DFT results

With DFT-LDA, we obtain for orthorhombic O₄SnSr₂ (Cmce, #64) a calculated largest energy gap near the Fermi level of 2.967 eV and a calculated energy gap between occupied and unoccupied states of 2.967 eV. In experiments on O4SnSr2 (Cmce), the optical gap is 4.6 eV (roughly, at an unstated temperature, by optical absorption).